At the r2SCAN meta-GGA level, Rb4CO2(C2O4)2 in #38 shows a volume of 16.4 Å³/atom.
At the HSE06 hybrid DFT level, Fe3CrO6 in R-3 shows a volume of 9.9 Å³/atom.
At the r²SCAN+rVV10 level, Li2CuGaP2 in P-4m2 shows a volume of 14.7 Å³/atom.
At the r2SCAN meta-GGA level, AgAsSe2 in #9 shows a volume of 23.8 Å³/atom. As measured, AgAsSe2 (R-3m) has a volume of 22.54 Å³/atom (diffraction).
According to HSEsol, Rb2PtS2 in #71 has a volume of 25.5 Å³/atom. Experimentally, Rb2PtS2 (Immm) has a volume of 26.33 Å³/atom (diffraction).
According to r2SCAN meta-GGA, CaPtPb in #129 has a volume of 25.5 Å³/atom.
According to r²SCAN+U, Cs2FeO(PO4) in #9 has a volume of 19.3 Å³/atom.
According to r2SCAN meta-GGA, KLaNbMoO6 in #15 has a volume of 13.0 Å³/atom.
According to DFT (PBE), CsZn2F5 in #109 has a volume of 18.3 Å³/atom.
According to r2SCAN meta-GGA, PbBiO2F in #11 has a volume of 17.9 Å³/atom.
According to r2SCAN meta-GGA, NaAg2LuF8 in #97 has a volume of 13.2 Å³/atom.
According to DFT (PBE), Lu3Y2P4 in #164 has a volume of 23.5 Å³/atom.
According to r²SCAN+rVV10, BaAg2Te2 in #164 has a volume of 30.8 Å³/atom.
According to r2SCAN meta-GGA, Sr2PbSbO6 in #14 has a volume of 14.5 Å³/atom.
At the r²SCAN+U level, Cs3FeO4 in Fmm2 shows a volume of 22.9 Å³/atom.
At the r2SCAN meta-GGA level, NaTiSi2O6 in #15 shows a volume of 11.0 Å³/atom. Measurements on it find a volume of 10.93 Å³/atom (220 K, diffraction).
According to DFT (PBE), OsGa in #221 (no spin) has a volume of 14.1 Å³/atom.
According to DFT (PBE), Lu3Pt5Al in #189 has a volume of 18.7 Å³/atom.
At the rev-vdW-DF2 level, Cs2GaSbBr6 in #148 shows a volume of 36.9 Å³/atom.
At the r2SCAN meta-GGA level, BaSrIr4Ge4 in P4/mmm (no spin) shows a volume of 20.2 Å³/atom.
At the r2SCAN meta-GGA level, Ca2Nb2O7 in #36 shows a volume of 13.0 Å³/atom. In the lab, Ca2Nb2O7 (Pna21) shows a volume of 12.73 Å³/atom (293 K, diffraction).
According to r2SCAN meta-GGA, NaNO3 in #15 has a volume of 12.7 Å³/atom. When NaNO3 (R-3c) is measured, the volume is 12.50 Å³/atom (diffraction).
According to r2SCAN meta-GGA, MnCuAl2 in P4/mmm has a volume of 13.3 Å³/atom.
At the r²SCAN+rVV10 level, K2NaSe2Br in #194 shows a volume of 31.7 Å³/atom.
At the r2SCAN meta-GGA level, LiMnO(SO4) in #9 shows a volume of 11.0 Å³/atom.
According to r2SCAN meta-GGA, LaCuSe2 in #14 has a volume of 23.4 Å³/atom. Experiment gives it a volume of 23.06 Å³/atom (diffraction).
According to r2SCAN meta-GGA, Ba2PdSi2O7 in P-421m has a volume of 15.8 Å³/atom.
At the r²SCAN+U level, Rb3CrF6 in #225 shows a volume of 18.4 Å³/atom.
According to r2SCAN meta-GGA, SnP2S6 in #146 has a volume of 24.0 Å³/atom.
According to r2SCAN meta-GGA, CuMo2O7 in #15 has a volume of 11.7 Å³/atom.
At the HSE06 hybrid DFT level, Ba3Tc2O7 in #139 shows a volume of 14.4 Å³/atom.
According to r2SCAN meta-GGA, YAlSi in Cmcm has a volume of 19.6 Å³/atom. In experiments on YAlSi (Cmcm), the volume is 19.57 Å³/atom (diffraction).